First-principles data

DFT (PBE) run on HgMgSeTe [P4/mmm, no. 123] finished: volume per atom = 26 Å3/atom
DFT (PBE) run on cubic BaTiO3 [Pm-3m] finished: volume per atom = 13 Å3/atom; vs lab value: volume 12.89 Å³/atom (diffraction)
DFT (LDA) run on cubic CuTi2S4 (remark: doubtful) finished: DOS near EF (about ±0.4 eV) = 0.445 states/eV per atom
PET-MAD-S 1.6 (machine-learned potential) run on magnesium cadmium selenide MgCdSe2 [P3m1, no. 156] (remark: without LO-TO splitting) finished: highest-frequency Γ mode without LO–TO splitting = 279 cm⁻¹
DFT (PBEsol) run on hafnium tantalum niobium carbide Hf2TaNbC4 [Imma, no. 74], Imma atomic arrangement with 62% mixed pairs finished: density = 12.22 g/cc, mean nearest-neighbour distance = 2.248 Å, cell parameter a = 6.383 Å, lattice constant b = 9.047 Å, lattice constant c = 6.389 Å
rev-vdW-DF2 run on beta-SnSe finished: cell parameter a = 4.265 Å, lattice constant b = 11.75 Å, lattice constant c = 4.274 Å, density = 6.129 g/cc, mean nearest-neighbour distance = 2.741 Å; vs lab value: SnSe (Pnma): density 6.18 g/cm³ (theoretical (fully dense) density)
DFT (PBE) run on CoFe intermetallic [R-3m, no. 166] finished: volume per atom = 11 Å3/atom; vs lab value: CoFe (Pm-3m): volume 11.66 Å³/atom (diffraction)
SevenNet-0 (machine-learned potential) run on Sb2FeGaO6 [R3], -4.5% biaxial strain in the (0001) plane, other dimensions held finished: E_strain = 34.11 meV atom⁻¹, average of the two in-plane principal stresses (tension taken as positive) = -10.77 GPa
hybrid DFT (HSE06) run on Al2NP [R3m, no. 160], uniaxial strain ∥ [1-100]: +0.5% finished: computed E_gap = 0.3 eV
DFT (PBEsol) run on indium gallium aluminum antimonide InGa2Al2Sb5 [Imm2, no. 44], external pressure of 4 GPa finished: cell parameter a = 4.299 Å, lattice constant b = 4.304 Å, lattice constant c = 30.34 Å, density = 5.425 g/cc, mean nearest-neighbour distance = 2.617 Å, minimum distance from Al to its nearest neighbors = 2.608 Å
DFT (PBEsol) run on HfZr2WC4 [Cm], -0.5% uniaxial strain along [001] finished: longest C–neighbour distance in the first coordination sphere = 2.331 Å, mean ε_trans = 0.116 %
PET-OMAD-S (machine-learned potential) run on tantalum vanadium nitride TaVN2 [Imm2, no. 44] finished: ΔEf = -1.4 eV per atom
PBE0@PBE run on GeSi2N4 [Imma, no. 74] finished: computed E_gap = 3.9 eV
DFT (r2SCAN) run on B6N5As [Cm] finished: computed min. direct gap = 1.503 eV
DFT (LDA) run on CuCo7 [P4/mmm] (remark: doubtful: it includes the strain energy of another functional's geometry) finished: ΔEf = 0.1 eV per atom
DFT (PBEsol) run on Sr2Cu3O5 [Immm], -2% biaxial strain in the (100) plane finished: DOS near EF (about ±0.2 eV) = 0.409 states/eV per atom, E_strain = 10.00 meV atom⁻¹, average of the two in-plane principal stresses (tension taken as positive) = -6.657 GPa